vdW-DF2 run on CuPtO3 (R-3) (remark: doubtful: it includes the strain energy of another functional's geometry) finished: formation energy = -0.64 eV per atom
HSE06 hybrid DFT run on GdOF (R-3m) finished: calculated band gap = 6.21 eV
PET-OMat-S (machine-learned potential) run on cubic Y4As3N (Pm-3m) finished: formation energy = -1.32 eV per atom
DFT-LDA run on trigonal Sn2HgSe2Te (P3m1) finished: density of states within about 0.2 eV of the Fermi level = 0.353 states/eV per atom
DFT-LDA run on orthorhombic YSbO4 (Cmmm) finished: hole mass (harmonic mean over directions) = 1.869 m_e, shear modulus (Hill average) = 80.59 GPa, Young's modulus (Hill average) = 210.6 GPa, Poisson's ratio (Hill average) = 0.307, longitudinal speed of sound in a polycrystal = 6.971 km/s
r2SCAN meta-GGA run on monoclinic Rh2IrTe3S6 (C2/m) finished: transverse speed of sound in a polycrystal = 1.410 km/s, elastic Debye temperature = 172.4 K
MS2 run on trigonal SnGeSi (P3m1) (remark: doubtful: it includes the strain energy of another functional's geometry) finished: formation energy = 0.12 eV per atom
PBE0+SOC run on In2GaAlSb4 (R3m) finished: calculated band gap = 0.76 eV
SevenNet-l3i5 (machine-learned potential) run on tetragonal Pt2Ge (I4/mmm) finished: volume = 17.4 Å³ per atom
WC run on Li3P (Pm-3n) finished: volume = 13.5 Å³ per atom; vs experiment: Li3P (P63/mmc): volume 14.63 Å³/atom (167 K, diffraction)
WC run on hexagonal CuCdLa2Si2 (P-6m2) finished: formation energy = -0.54 eV per atom
r2SCAN meta-GGA run on tetragonal Al2ZnSe4 (P-42m), +0.75% strain applied along the [110] axis finished: static dielectric constant = 8.6